MS1 run on rhombohedral C2 Mo2 V1 in R-3m, #166 finished: V/N = 11 Å³ per atom
DFT-r2SCAN run on tetragonal Br1 Cs1 Li2 Te1 in I4mm, #107 finished: V/N = 31 Å³ per atom
r2SCAN+rVV10 run on monoclinic Ca3 Cl3 S2 Se1 Tl3 in Cm, #8, -2% [100] uniaxial strain finished: V/N = 28 Å³ per atom
DFT-PBEsol run on tetragonal Mg1 Rh1 Zr2 in P4mm, #99, +1.5% [110] uniaxial strain finished: V/N = 19 Å³ per atom
SG4 run on C15 NbCo2 in Fd-3m, #227 finished: V/N = 12 Å³ per atom; vs expt.: volume 12.95 Å³/atom (diffraction)
DFT-PBEsol run on monoclinic Au2 Ge1 Mg1 S2 Se2 in C2, #5 finished: V/N = 23 Å³ per atom
HISS run on B19 MoRh in Pmma, +2.4% uniaxial strain along [010] finished: V/N = 14 Å³ per atom
DFT-r2SCAN run on MgGeAs2 in Pna21 finished: V/N = 25 Å³ per atom
MS-PBEl run on hexagonal As1 Ca2 Cu2 Sb1 in P-6m2, #187, +2.4% (10-10) biaxial strain finished: V/N = 23 Å³ per atom
DFT (LDA) run on orthorhombic Cd2 Hg1 Mg1 Se4 in Amm2, #38 finished: V/N = 27 Å³ per atom
MACE-MPA-0 (machine-learned potential) run on tetragonal O1 Ti1 Y1 in P4/nmm, #129 finished: V/N = 16 Å³ per atom
N12 run on orthorhombic Ag5 Au1 Hf6 in Cmm2, #35 finished: V/N = 19 Å³ per atom
DFT-HSE06 run on Ag3PtCu2Al2 in Fmmm finished: V/N = 15 Å³ per atom
rSCAN run on tetragonal Hg1 Mg3 S4 in P-4m2, #115 finished: V/N = 23 Å³ per atom
MS2 run on L21 ZrPd2In finished: V/N = 18 Å³ per atom
DFT-HSE06 run on rhombohedral Al1 Pt1 Sr2 in R3m, #160 finished: V/N = 34 Å³ per atom
DFT-HSE06 run on rhombohedral Al3 Ni1 Pt2 in R3m, #160 finished: V/N = 16 Å³ per atom
DFT-HSE06 run on tetragonal Cu1 Ga1 Se4 Sn1 in I-4, #82 finished: V/N = 25 Å³ per atom
AM05 run on monoclinic Be1 Cd3 Te4 in Cm, #8 finished: V/N = 31 Å³ per atom
DFT-HSE06 run on rhombohedral Al3 Ga4 N1 Sb6 in R3m, #160 finished: V/N = 26 Å³ per atom
PET-MAD-S 1.6+D3(BJ) (machine-learned potential) run on 4H-zinc sulfide, -1% [0001] uniaxial strain finished: V/N = 19 Å³ per atom; vs expt.: unstrained ZnS (4-layer polytype, P63mc): volume 19.81 Å³/atom (diffraction)
DFT-r2SCAN run on Zr3PtCu2Zn3 in P-62m (remark: doubtful: it relaxed to a cell whose proportions differ from the given one's by over 8%) finished: V/N = 17 Å³ per atom
PET-OMat-S (machine-learned potential) run on orthorhombic Al2 La1 Mg2 Mn4 Sc1 in C222, #21 finished: V/N = 18 Å³ per atom
DFT (LDA) run on Ba2HfTaO6 in Fm-3m finished: V/N = 14 Å³ per atom